{"formula": "cubic KMnF3", "xc": "r2SCAN", "remark": "not the ground state", "volume [Å³/atom]": 14.6, "measured": "volume = 14.70 Å³/atom (298 K, diffraction)"}
{"formula": "RbYCr2O6", "sg": "P4/mmm", "case": "-3.6% uniaxial strain along [100]", "xc": "LDA", "density of states at the Fermi level [states/eV per atom]": 0.534, "spin polarisation near the Fermi level [%]": 89.02, "largest spin moment on one atom [μB]": 1.844}
{"formula": "Ga4N3As", "sg": "P3m1, trigonal", "case": "ε_[1-100] = -1.5%, uniaxial", "xc": "LDA", "density of states within about 0.2 eV of the Fermi level [states/eV per atom]": 0.138, "energy relative to the unstrained cell [meV/atom]": 1.892, "uniaxial stress, positive in tension [GPa]": -3.070}
{"formula": "AgGaSeS", "sg": "I212121, orthorhombic", "case": "(001) in-plane biaxial strain of -1%", "xc": "PBE0@PBE", "computed band gap [eV]": 2.52, "measured": "AgGaSeS (alloy, I-42d): band gap = 2.33 eV (nanostructure, UV-vis absorption edge extrapolation)"}
{"formula": "FeCo2Si", "sg": "Fm-3m, cubic", "case": "(001) in-plane biaxial strain of -1%", "xc": "PBE", "magnetic moment [μB/atom]": 1.35, "measured": "unstrained FeCo2Si (L2_1, Fm-3m): saturation moment per atom = 1.5 μB (5 K, bulk, prepared at 1000 C)"}
{"formula": "TiO2 (anatase)", "case": "(001) in-plane biaxial strain of -1.2%", "xc": "GFN1-xTB (tight binding)", "remark": "doubtful", "electron effective mass [m_e]": 1.01, "measured": "unstrained TiO2 (anatase, I41/amd): electron mass = 1 m_e (approximate)"}
{"formula": "PtPdSi2", "sg": "Pmn21", "case": "-3% uniaxial strain along [100]", "xc": "r2SCAN", "volume [Å³/atom]": 14.8}
{"formula": "AlBNP", "sg": "P-6m2", "xc": "HSE06", "computed smallest direct gap [eV]": 0.806}
{"formula": "GeBi2Te4", "case": "two-dimensional (2D) nanosheet", "xc": "optB88-vdW", "remark": "doubtful", "electron affinity [eV]": 4.98}
{"formula": "cubic CuRh2O4", "xc": "PBEsol", "lattice constant a [Å]": 8.475, "density [g/cm³]": 7.274, "mean distance to the nearest neighbour [Å]": 2.005}
{"formula": "LaAlGe", "sg": "I41md", "xc": "MS2", "remark": "doubtful", "density of states within about 0.2 eV of the Fermi level [states/eV per atom]": 0.187}
{"formula": "TaGeSi", "sg": "I4mm, tetragonal", "case": "ε_[110] = -2%, uniaxial", "xc": "PET-OMat-S (machine-learned potential)", "volume [Å³/atom]": 15.4}
{"formula": "TaRe2", "sg": "I4/mmm, tetragonal", "xc": "PBEsol", "density of states within about 0.2 eV of the Fermi level [states/eV per atom]": 0.669, "mean Fermi velocity [10⁵ m/s]": 6.388, "shear modulus (Hill average) [GPa]": 144.5, "Young's modulus (Hill average) [GPa]": 378.5, "elastic constant C11 [GPa]": 505.5, "elastic constant C12 [GPa]": 250.3}
{"formula": "Pt3LiPd", "sg": "P21/m", "xc": "PET-OMat-S (machine-learned potential)", "shear modulus (Hill average) [GPa]": 66.96, "Young's modulus (Hill average) [GPa]": 177.8, "highest zone-centre vibration of the computed cell [cm⁻¹]": 371.9, "energy relative to the P2/m order [meV/atom]": 14.93}
{"formula": "Nd2Li3Ag", "sg": "R-3m", "case": "+3% uniaxial strain along [0001]", "xc": "PET-OMat-S (machine-learned potential)", "energy relative to the unstrained cell [meV/atom]": 2.053, "uniaxial stress, positive in tension [GPa]": 0.829}
{"formula": "AgCu2Cl3", "sg": "I-4m2, tetragonal", "xc": "PBEsol", "computed smallest direct gap [eV]": 0.287}
{"formula": "NbW3Se8", "sg": "Pmm2", "case": "+2.4% uniaxial strain along [100]", "xc": "GFN1-xTB (tight binding)", "volume [Å³/atom]": 18.8}
{"formula": "Ti3Nb2N5", "sg": "Immm, orthorhombic", "case": "(001) in-plane biaxial strain of +1%", "xc": "r2SCAN", "density of states within about 0.2 eV of the Fermi level [states/eV per atom]": 0.459, "mean in-plane stress, positive in tension [GPa]": 5.165}
{"formula": "HfTi3O8", "sg": "Cm, monoclinic", "case": "(010) in-plane biaxial strain of +2.4%", "xc": "PBEsol", "volume [Å³/atom]": 12.8}
{"formula": "Ni3In2Bi2", "sg": "C2/m", "case": "+1.2% biaxial strain in the (010) plane", "xc": "PBEsol", "longest distance from Ni to its first shell of neighbours [Å]": 2.890, "strain normal to the (010) plane [%]": -1.155}
{"formula": "t-Se", "xc": "PBEsol+D3(BJ)", "remark": "doubtful: it relaxed to a cell whose proportions differ from the given one's by over 8%", "volume [Å³/atom]": 22.3, "measured": "volume = 26.10 Å³/atom (diffraction)"}
{"formula": "Pb3Zn2S3Se2", "sg": "Cm, monoclinic", "xc": "HSE06@PBE", "computed smallest direct gap [eV]": 1.938}
{"formula": "MgO", "sg": "Fm-3m, cubic", "xc": "LDA", "electron effective mass [m_e]": 0.34}
{"formula": "TaNbN2", "sg": "P321, trigonal", "case": "ε_[1-100] = +0.75%, uniaxial", "xc": "PBEsol", "lattice constant a [Å]": 5.212, "lattice constant c [Å]": 5.782, "density [g/cm³]": 11.11, "mean distance to the nearest neighbour [Å]": 2.076, "shortest distance from Nb to its first shell of neighbours [Å]": 2.040, "longest distance from Nb to its first shell of neighbours [Å]": 2.164}
{"formula": "MgSiO3", "sg": "R3c", "xc": "rigid-ion Morse (force field)", "volume [Å³/atom]": 8.9, "measured": "MgSiO3 (Pbca): volume = 10.39 Å³/atom (diffraction)"}
{"formula": "PtNi4Zn5", "sg": "C2/m, monoclinic", "case": "ε_[100] = +3%, uniaxial", "xc": "PET-OMat-S (machine-learned potential)", "energy relative to the unstrained cell [meV/atom]": 3.720, "uniaxial stress, positive in tension [GPa]": 3.127}
{"formula": "BaPbHfZrO6", "sg": "Pmmm", "xc": "r2SCAN", "longest distance from Pb to its first shell of neighbours [Å]": 2.948}
{"formula": "RuCuNb2", "sg": "P4/mmm", "xc": "PBEsol", "resistivity times mean free path, ρλ (mean over directions) [10⁻¹⁶ Ω m²]": 9.903, "resistivity times mean free path, ρλ (in the basal plane) [10⁻¹⁶ Ω m²]": 7.984, "resistivity times mean free path, ρλ (along c) [10⁻¹⁶ Ω m²]": 19.07, "Poisson's ratio (Hill average)": 0.382, "longitudinal speed of sound in a polycrystal [km/s]": 5.412, "transverse speed of sound in a polycrystal [km/s]": 2.365}
{"formula": "CoPtNi6Si4", "sg": "Pm", "case": "-0.8% uniaxial strain along [010]", "xc": "PBE", "density of states within about 0.4 eV of the Fermi level [states/eV per atom]": 0.429, "energy relative to the unstrained cell [meV/atom]": 0.380, "uniaxial stress, positive in tension [GPa]": -1.389}
{"formula": "AuGaSeTe", "sg": "R3m, rhombohedral", "xc": "SevenNet-0 (machine-learned potential)", "remark": "without LO-TO splitting", "highest zone-center phonon [cm-1]": 229}
{"formula": "Ca4Fe2O7", "sg": "Cmce, orthorhombic", "xc": "PBE+U", "formation energy [eV/atom]": -2.69}
{"formula": "HfZrRe2Si2", "sg": "Pm, monoclinic", "xc": "PW91", "density of states within about 0.4 eV of the Fermi level [states/eV per atom]": 0.261}